At the r2SCAN+D3(BJ) level, C5H16N2O10P2 (P-1, #2) (at 0.5 GPa) shows an atomic volume of 8 Å3/atom. When C5H16N2O10P2 (P-1) at ambient pressure is measured, the volume is 8.76 Å³/atom (193 K, diffraction).